Calculated properties

PBEsol gives Ga₂AlP₃ (I4̄m2, No. 119) ((110)-plane biaxial strain: -1%) a calculated band gap of 1.4 eV.

GFN1-xTB (tight binding) predicts that ZrCo6Si6 (P6/mmm) has a volume of 13 Å³/atom.

PBEsol gives Re₂SSe₂Te (P3m1, No. 156) a density of states within about 0.2 eV of the Fermi level of 0.721 states/eV per atom.

MACE-MPA-0 (machine-learned potential) gives argutite (GeO₂) ((110)-plane biaxial strain: +0.75%) (remark: without LO-TO splitting) a highest zone-center phonon frequency of 763 cm-1. Experiment gives unstrained GeO2 (rutile-type, P42/mnm) a highest zone-centre phonon of 873 cm⁻¹ (300 K, micro-Raman spectroscopy).

PBE predicts that Ga2AlSbAs2 (P3m1) (-1% uniaxial strain along [11-20]) has a lowest optical phonon at the zone centre (negative if imaginary) of 48.02 cm⁻¹.

PBEsol gives Pb2HfSnO6 (P4/mmm) a mean electron effective mass of 0.28 m_e.

PBE predicts that MnNiCl₄ (Cmmm, No. 65) ([001], [010] shear strain component = +1.5%) has a largest spin moment on one atom of 4.175 μB, an energy relative to the unstrained cell of 0.336 meV/atom and a shear stress of 0.345 GPa.

PBEsol gives hexagonal close-packed Ag (remark: without LO-TO splitting) a highest zone-center phonon frequency of 173 cm-1.

PBE+U gives Mn₃B₂HfO₈ (Pmc2₁, No. 26) a largest spin moment on one atom of 4.640 μB.

vdW-DF predicts that cubic SrZrO3 (Pm-3m) has a formation energy of -3.6 eV/atom. As measured, SrZrO3 (orthorhombic perovskite, Pnma) has a formation enthalpy of -1768 kJ/mol (powder, 298.15 K, emf third-law analysis combined with binary oxide data).

BLYP predicts that PtNi₅ (Cmmm, No. 65) (+2% strain along the [001] axis, no transverse cell relaxation) has a density of states within about 0.2 eV of the Fermi level of 1.646 states/eV per atom, a spin polarisation near the Fermi level of -77.65 % and a largest spin moment on one atom of 0.685 μB.

PET-OMat-S (machine-learned potential) gives W₃Ru (P2/m, No. 10) ([010], [100] shear strain component = +1.2%) an energy relative to the unstrained cell of 0.772 meV/atom and a shear stress of 1.304 GPa.

r2SCAN gives TlCaF₃ (Pm3̄m, No. 221) (same cell size and shape as CsCaF₃) (remark: without LO-TO splitting) a highest zone-center phonon frequency of 391 cm-1.

LDA predicts that fcc Pt has a density of states at the Fermi level of 1.858 states/eV per atom and a mean Fermi velocity of 4.355 10⁵ m/s.

GW (G0W0@PBE) gives LaScO₃ (P3m1, No. 156) a calculated smallest direct gap of 5.424 eV. In experiments on LaScO3 (Pnma), the band gap is 6.0 eV (onset of optical conductivity).

r2SCAN gives Y₂HfTiO₇ (Cm, No. 8) (at 2.5 GPa) a lattice constant a of 25.52 Å, a lattice constant b of 3.715 Å, a lattice constant c of 5.755 Å, a density of 6.294 g/cm³, a mean distance to the nearest neighbour of 1.981 Å and a shortest distance from Y to its first shell of neighbours of 2.178 Å.